NbGe2 (No. 139) was studied in DFT-PBEsol, where its DOS within ~0.2 eV of EF equals 0.303 states/eV per atom and its avg. Fermi velocity vF equals 7.057 10⁵ m/s.
Within DFT-HSE06, Zn substituting for Ga in ScInGaN3 (P3m1) (1 in 4) is found to have a calculated max. energy gap near EF of 2.179 eV, a calculated highest occupied to lowest unoccupied eigenvalue gap of 0.000 eV and a max. atomic spin moment ms of 0.196 μ_B.
Within revPBE+D3(BJ), Si3As4 (No. 215) is found to have an aggregate compressional wave velocity VP of 5.471 km s⁻¹, a vt (polycrystal) of 3.311 km s⁻¹ and a Debye characteristic temperature from elastic data of 398.4 K.
The (100) surface of NiCu6 (No. 12) (4.1 Å thick film) was studied in DFT-r2SCAN, where its specific surface energy equals 1.8 J/m^2.
The (11-20) surface of InGaZnO4 (No. 160) (8.3 Å thick film) was studied in DFT-PBEsol, where its VBM depth below vacuum equals 6.1 eV.
The (110) surface of ThSi2-type BaGe2 (8.4 Å thick film) was studied in PET-OMat-S (machine-learned potential), where its specific surface energy equals 0.5 J/m^2.
Within DFT-r2SCAN, a carbon dopant on a phosphorus site (C_P) in Ga2Al2N2AsP (No. 3) (1 out of 4) is found to have a substitution energy of 1.5 eV.
Within rev-vdW-DF2, a freestanding sheet of ordered GeSe0.5S0.5 (No. 26) (number of layers: 2) (remark: doubtful) is found to have a VBM depth below vacuum of 4.8 eV. When GeSe0.5S0.5 (alloy, Pnma) is measured, the ionisation energy is 5.6 eV (XPS).
Within r2SCAN+D3(BJ)-ATM, a lithium dopant on a zinc site (Li_Zn) (site 2 of 2) in ordered ZnIn0.5Al1.5O4 (No. 8) (1 out of 4) is found to have a calculated max. energy gap near EF of 3.028 eV and a calculated highest occupied to lowest unoccupied eigenvalue gap of 0.000 eV.
Within DFT-r2SCAN, a neutral vacant manganese site (Va_Mn) in Rb2MnS2 (No. 72) (supercell size: 30 atoms) (remark: not the ground state) is found to have a mean outward displacement of first-shell atoms from the defect site of 0.312 Å and a maximum displacement of a host atom from its unrelaxed position of 0.586 Å.
The (110) surface of zinc blende Si0.5Ge0.5 (No. 216) (film thickness: 21.8 Å, termination: H) was studied in PET-OMAD-S (machine-learned potential), where its surface energy referenced to the bulk and molecular H2 equals 0.233 J/m^2.
A freestanding sheet of As2Se3 (No. 14) (number of layers: 2) was studied in PBEsol+D3, where its electron affinity (EA) equals 4.1 eV.
Within DFT-PBEsol, a neutral niobium-on-titanium antisite (Nb_Ti) in TiNbH4 (No. 166) (supercell size: 24 atoms) is found to have a DOS within ~0.4 eV of EF of 0.357 states/eV per atom.
AgAuPb8 (No. 21) was studied in DFT-PBEsol, where its volumetric mass density equals 11.56 g/cm^3, its mean NN distance equals 2.935 Å, its unit-cell edge length a equals 6.884 Å, its length of lattice vector b equals 12.07 Å, its c-axis length equals 6.787 Å and its average distance d_avg from Au to the 8 nearest atoms equals 2.959 Å.
The (100) surface of Ti5C2N3 (No. 12) (13.4 Å thick film) was studied in DFT-PBEsol, where its calculated band gap equals 0.0 eV.
The (110) surface of zinc blende SiC (film thickness: 4.6 Å, termination: H) was studied in r2SCAN+D3(BJ), where its calculated band gap equals 3.1 eV. Measurements on bulk SiC (3C, F-43m) find a band gap of 2.2 eV (298 K).
Within PBE+D3(BJ), ZrSn3S8 (No. 10) is found to have an electron effective mass of 0.55 mₑ.
The (11-20) surface of CsRbTiF6 (P3m1) (6.0 Å film) was studied in DFT-HSE06, where its electron affinity (EA) equals 2.1 eV.
Within DFT-PBEsol, a silicon dopant on an arsenic site (Si_As) in icosahedral boron arsenide (B6As) (1 out of 4) is found to have a unit-cell edge length a of 6.112 Å, a c-axis length of 11.92 Å, a doped-site bond distance d_avg, averaged over the 3 nearest neighbours of 1.991 Å and a relative change in volume per atom of -0.047 %.
The (001) surface of orthorhombic SrZrO3 (No. 62) (5.8 Å thick film) was studied in DFT-PBEsol, where its electron affinity (EA) equals 2.0 eV.
Within DFT-PBEsol, ordered Ge0.7Si0.3 (No. 8) is found to have a unit-cell edge length a of 6.865 Å, a length of lattice vector b of 3.964 Å and a c-axis length of 16.35 Å.
Within BLYP+D3, a phosphorus dopant on a germanium site (P_Ge) in zinc blende GeC (No. 216) (1 out of 16) is found to have a calculated max. energy gap near EF of 1.895 eV and a calculated highest occupied to lowest unoccupied eigenvalue gap of 0.000 eV.
Within DFT (LDA), a sheet of InSbSeTe2 (R3m) (1 layer) (remark: doubtful: it includes the strain energy of another functional's geometry) is found to have a ΔHf of -0.2 eV atom⁻¹.
Within DFT-PBEsol, ZrPtSi2 (No. 31) is found to have a unit-cell edge length a of 4.064 Å, a length of lattice vector b of 5.749 Å and a c-axis length of 5.294 Å.